Computed values

ReSeTe [Pm]; HSE06+D3(BJ); ΔHf -0.11 eV atom⁻¹
Zr2Hf2CoIrSi4 [C222]; PBEsol (remark: without LO-TO splitting); highest-frequency Γ mode without LO–TO splitting 523 cm⁻¹
Hf3ZrTi2N6 [P-6m2]; MS-PBEl; electronic density of states near the Fermi level (within about 0.4 eV) 0.281 states/eV per atom
InOF [P21/c]; r²SCAN; average distance from In to its 7 nearest neighbors 2.225 Å
NbCa2O3 [C2/m]; optB86b-vdW (remark: doubtful: a missing or small moment may come from starting with too little spin, or none); electronic density of states near the Fermi level (within about 0.4 eV) 0.251 states/eV per atom
LuCsS2O8 [P-3m1]; LDA; ΔHf -2.46 eV atom⁻¹
t-HfO2, -2.4% (001) biaxial strain; r²SCAN; cell volume per atom 10.5 Å3/atom; vs lab value: unstrained HfO2 (P21/c): volume = 11.53 Å³/atom (diffraction)
MoSnS4 [Amm2]; optB88-vdW; cell volume per atom 21.8 Å3/atom